Computed values

Formula  Space group  Case  Method  Remark  Result  expt.
orthorhombic HfSiTa  Pnma, #62  -  r2SCAN meta-GGA  -  density 12.27 g/cm³; mean distance to the nearest neighbour 2.639 Å; lattice constant a 6.949 Å; lattice constant b 3.596 Å; lattice constant c 8.396 Å; mean distance from Ta to its 6 nearest neighbours 2.681 Å  -
orthorhombic Cu₂Pd₃Sb  Cmmm, #65  -  r2SCAN meta-GGA  -  density 10.61 g/cm³; mean distance to the nearest neighbour 2.660 Å; lattice constant a 4.019 Å; lattice constant b 11.76 Å; lattice constant c 3.763 Å; mean distance from Cu to its 12 nearest neighbours 2.745 Å  -
tetragonal CoFeIr₂  P4/mmm, #123  -  DFT (PBEsol)  -  density 16.82 g/cm³; mean distance to the nearest neighbour 2.574 Å; lattice constant a 3.724 Å; lattice constant c 3.554 Å; mean distance from Fe to its 12 nearest neighbours 2.594 Å  -
hexagonal ordered Hf₀.₅Zr₀.₅CuGa  P6̄m2, #187  2 + 2 superlattice  r2SCAN meta-GGA  -  density 9.144 g/cm³; mean distance to the nearest neighbour 2.569 Å; lattice constant a 4.191 Å; lattice constant c 12.80 Å; mean distance from Hf to its 14 nearest neighbours 2.922 Å; mean distance from Zr to its 14 nearest neighbours 2.967 Å  -
orthorhombic HfNbSi  Ima2, #46  -  r2SCAN meta-GGA  -  density 9.578 g/cm³; mean distance to the nearest neighbour 2.662 Å; lattice constant a 5.156 Å; lattice constant b 6.359 Å; lattice constant c 6.334 Å; mean distance from Nb to its 15 nearest neighbours 3.093 Å  -
chalcopyrite As₂GeZn  I4̄2d, #122  -  HSE06 hybrid DFT  -  density 5.261 g/cm³; mean distance to the nearest neighbour 2.446 Å; lattice constant a 5.695 Å; lattice constant c 11.21 Å; mean distance from Ge to its 4 nearest neighbours 2.439 Å  density 5.26 g/cm³ (298 K, pycnometry), a = 5.672, c = 11.153 Å (chalcopyrite, 298 K)
YLuNi4Sb2  P-6m2  1 + 1 superlattice  r2SCAN meta-GGA  -  density 9.018 g/cm³; mean distance to the nearest neighbour 2.636 Å; lattice constant a 4.256 Å; lattice constant c 8.710 Å; mean distance from Y to its 14 nearest neighbours 3.070 Å; mean distance from Lu to its 14 nearest neighbours 3.018 Å  -
trigonal SSeSn  P3m1, #156  4 + 4 superlattice  HSE06+D3  -  density 5.071 g/cm³; mean distance to the nearest neighbour 2.621 Å; lattice constant a 3.731 Å; lattice constant c 24.97 Å; mean distance from S to its 3 nearest neighbours 2.582 Å; mean distance from Se to its 3 nearest neighbours 2.675 Å  -
monoclinic PSe₂TeY₄  P2/m, #10  -  r2SCAN meta-GGA  -  density 5.558 g/cm³; mean distance to the nearest neighbour 2.855 Å; lattice constant a 7.106 Å; lattice constant b 4.108 Å; lattice constant c 7.284 Å; β of the conventional cell 109.2 °  -
orthorhombic AsTa  Pnma, #62  -  r2SCAN meta-GGA  -  density 11.95 g/cm³; mean distance to the nearest neighbour 2.568 Å; lattice constant a 6.254 Å; lattice constant b 3.511 Å; lattice constant c 6.478 Å; mean distance from Ta to its 8 nearest neighbours 2.739 Å  -
orthorhombic NbNiPt  Pmmn, #59  2 + 2 superlattice  r2SCAN meta-GGA  -  density 13.29 g/cm³; mean distance to the nearest neighbour 2.642 Å; lattice constant a 3.813 Å; lattice constant b 8.258 Å; lattice constant c 5.503 Å; mean distance from Pt to its 12 nearest neighbours 2.754 Å  -
AlGa  C2/m  2 + 2 superlattice  r2SCAN meta-GGA  -  density 4.566 g/cm³; mean distance to the nearest neighbour 2.704 Å; lattice constant a 8.339 Å; lattice constant b 2.805 Å; lattice constant c 6.015 Å; β of the conventional cell 90.22 °  -
tetragonal ordered Cs₀.₅Rb₀.₅AgCdSe₂  P4̄m2, #115  1 + 1 superlattice  HSE06 hybrid DFT  -  density 5.583 g/cm³; mean distance to the nearest neighbour 2.946 Å; lattice constant a 4.419 Å; lattice constant c 14.85 Å; mean distance from Cs to its 8 nearest neighbours 3.795 Å; mean distance from Rb to its 8 nearest neighbours 3.717 Å  -
tetragonal Ga₂GeLaZn  I4mm, #107  -  r2SCAN meta-GGA  -  density 6.857 g/cm³; mean distance to the nearest neighbour 2.658 Å; lattice constant a 4.483 Å; lattice constant c 10.04 Å; mean distance from Ga to its 8 nearest neighbours 2.877 Å  -
orthorhombic CuLa₂LiS₂Sr₂Te₄  Amm2, #38  1 + 1 superlattice  r2SCAN meta-GGA  -  density 5.225 g/cm³; mean distance to the nearest neighbour 2.749 Å; lattice constant a 11.00 Å; lattice constant b 4.403 Å; lattice constant c 14.41 Å; mean distance from Li to its 4 nearest neighbours 2.653 Å  -
L12 Pd₃Ti  -  -  r2SCAN meta-GGA  -  density 10.29 g/cm³; mean distance to the nearest neighbour 2.756 Å; lattice constant a 3.898 Å; mean distance from Pd to its 12 nearest neighbours 2.756 Å  a = 3.82 Å (diffraction)
tetragonal Co₈Lu₂NbV  P4̄m2, #115  1 + 1 superlattice  DFT (PBEsol)  doubtful  density 10.54 g/cm³  -
tetragonal ordered Mo₀.₅W₀.₅Co₄Pt  P4̄m2, #115  1 + 1 superlattice  r2SCAN meta-GGA  doubtful  density 12.93 g/cm³; mean distance to the nearest neighbour 2.473 Å; lattice constant a 4.703 Å; lattice constant c 6.630 Å; mean distance from Mo to its 16 nearest neighbours 2.787 Å; mean distance from W to its 16 nearest neighbours 2.782 Å  -
ZrTaNbN  P21/m  2 + 2 superlattice  r2SCAN meta-GGA  -  density 10.22 g/cm³; mean distance to the nearest neighbour 2.310 Å; lattice constant a 6.637 Å; lattice constant b 3.320 Å; lattice constant c 11.19 Å; β of the conventional cell 90.21 °  -
orthorhombic ordered MoSi₀.₅Ge₁.₅  Amm2, #38  -  r2SCAN meta-GGA  -  density 8.291 g/cm³; mean distance to the nearest neighbour 2.636 Å; lattice constant a 4.654 Å; lattice constant b 4.654 Å; lattice constant c 8.097 Å; mean distance from Mo to its 10 nearest neighbours 2.685 Å  -
tetragonal ordered Zr₀.₅Ti₀.₅PtNiCd  P4̄m2, #115  1 + 1 superlattice  DFT (PBEsol)  -  density 11.68 g/cm³; mean distance to the nearest neighbour 2.733 Å; lattice constant a 4.114 Å; lattice constant c 7.323 Å; mean distance from Ti to its 12 nearest neighbours 2.780 Å; mean distance from Zr to its 12 nearest neighbours 2.831 Å  -
monoclinic AuIn₃Pt  P2/m, #10  1 + 1 superlattice  r2SCAN meta-GGA  -  density 11.48 g/cm³; mean distance to the nearest neighbour 2.760 Å; lattice constant a 5.752 Å; lattice constant b 4.531 Å; lattice constant c 8.187 Å; β of the conventional cell 93.04 °  -
monoclinic CsGdSSe  P2/c, #13  2 + 2 superlattice  DFT (PBEsol)  -  density 5.507 g/cm³; mean distance to the nearest neighbour 2.963 Å; lattice constant a 8.436 Å; lattice constant b 8.328 Å; lattice constant c 7.196 Å; β of the conventional cell 106.8 °  -
orthorhombic AlHf₃  Pmmn, #59  -  r2SCAN meta-GGA  -  density 11.47 g/cm³; mean distance to the nearest neighbour 2.974 Å; lattice constant a 4.985 Å; lattice constant b 5.957 Å; lattice constant c 5.485 Å; mean distance from Hf to its 12 nearest neighbours 3.072 Å  -
1T-GeS₂  P3̄m1, #164  -  HSE06+D3  -  density 3.778 g/cm³; mean distance to the nearest neighbour 2.389 Å; lattice constant a 3.394 Å; lattice constant c 6.025 Å; mean distance from Ge to its 6 nearest neighbours 2.389 Å  GeS2 (orthorhombic, Fdd2): density 3.01 g/cm³
hexagonal MnSe  P6₃/mmc, #194  -  DFT (PBEsol)  not the ground state  density 6.409 g/cm³; mean distance to the nearest neighbour 2.592 Å; lattice constant a 3.760 Å; lattice constant c 5.667 Å; mean distance from Mn to its 6 nearest neighbours 2.592 Å  MnSe (Fm-3m): density 5.45 g/cm³
trigonal ordered CuAl₀.₅Ga₀.₅O₂  P3̄m1, #164  1 + 1 superlattice  HSE06 hybrid DFT  -  density 5.705 g/cm³; mean distance to the nearest neighbour 1.881 Å; lattice constant a 2.917 Å; lattice constant c 11.37 Å; mean distance from Al to its 6 nearest neighbours 1.931 Å; mean distance from Ga to its 6 nearest neighbours 1.971 Å  -
tetragonal BiMg₂SbSr₂  I4mm, #107  1 + 1 superlattice  r2SCAN meta-GGA  -  density 5.032 g/cm³; mean distance to the nearest neighbour 3.215 Å; lattice constant a 4.649 Å; lattice constant c 16.93 Å; mean distance from Sb to its 9 nearest neighbours 3.275 Å; mean distance from Bi to its 9 nearest neighbours 3.295 Å  -
orthorhombic PdPtSe₄  Pca2₁, #29  2 + 2 superlattice  DFT (PBEsol)  -  density 8.865 g/cm³; mean distance to the nearest neighbour 2.536 Å; lattice constant a 6.155 Å; lattice constant b 12.24 Å; lattice constant c 6.139 Å; mean distance from Pd to its 6 nearest neighbours 2.553 Å  -
ZrS  P63/mmc  -  r2SCAN meta-GGA  -  density 5.779 g/cm³; mean distance to the nearest neighbour 2.642 Å; lattice constant a 3.401 Å; lattice constant c 7.074 Å; mean distance from Zr to its 6 nearest neighbours 2.642 Å  -
orthorhombic PtRhV₁₀  Pmmm, #47  1 + 1 superlattice  r2SCAN meta-GGA  -  density 8.409 g/cm³; mean distance to the nearest neighbour 2.557 Å; lattice constant a 4.200 Å; lattice constant b 4.216 Å; lattice constant c 9.004 Å; mean distance from Rh to its 8 nearest neighbours 2.592 Å  -
ZrCrV4C2  Amm2  1 + 1 superlattice  r2SCAN meta-GGA  -  density 6.632 g/cm³; mean distance to the nearest neighbour 2.206 Å; lattice constant a 6.801 Å; lattice constant b 3.029 Å; lattice constant c 9.018 Å; mean distance from Zr to its 15 nearest neighbours 2.794 Å  -